First-principles data

| crystal | symmetry | system | functional | remark | mean atomic volume [Å³ per atom] | lab value |
|---|---|---|---|---|---|---|
| orthorhombic VTa5C6 | Pmmm | - | PBE | - | 11 | - |
| monoclinic Nb4Ta2AsP5 | Cm | +0.5% uniaxial strain parallel to [001] | PET-MAD-S 1.6 (machine-learned potential) | - | 16 | - |
| tetragonal ZnSnMg2O4 | I4mm | pressurized to 4 GPa | PBEsol | - | 11 | - |
| hexagonal MnNbSi | P-62m | - | MACE-MPA-0 (machine-learned potential) | - | 14 | volume 14.07 Å³/atom (diffraction) |
| monoclinic NiFeSi2 | P21 | ε_biax = -4.5% in the (001) plane | MACE-MPA-0 (machine-learned potential) | - | 10 | - |
| B2 ZnY | Pm-3m | - | PBEsol | - | 22 | volume 22.56 Å³/atom (diffraction) |
| cubic Mn3Pt | Pm-3m | - | MACE-MPA-0 (machine-learned potential) | not the ground state | 13 | - |
| orthorhombic VScH2 | Pmmm | - | PET-MAD-S 1.6 (machine-learned potential) | - | 10 | - |
| TiRu3O8 | C2/m | -1% uniaxial strain along [001] | GFN1-xTB (tight binding) | - | 10 | - |
| trigonal HfIn2MgO6 | P-3m1 | - | PET-MAD-S 1.6 (machine-learned potential) | - | 13 | - |
| tetragonal VFeSr3O7 | I4mm | - | PBE+U | - | 13 | - |
| tetragonal IrRuGeSi | P4mm | - | SevenNet-l3i5 (machine-learned potential) | - | 14 | - |
| 8H-carborundum | - | -3% uniaxial strain parallel to [0001] | GFN1-xTB (tight binding) | - | 11 | unstrained SiC (8-layer polytype, P63mc): volume 10.34 Å³/atom (diffraction) |
| AlB2-type TaB2 | P6/mmm | - | WC | - | 9 | volume 8.93 Å³/atom (diffraction) |
| rhombohedral ordered PbS0.5Se0.5 | R-3m | - | PBE | - | 29 | - |
| orthorhombic Zr2HfGeO8 | C222 | - | PBEsol | - | 13 | - |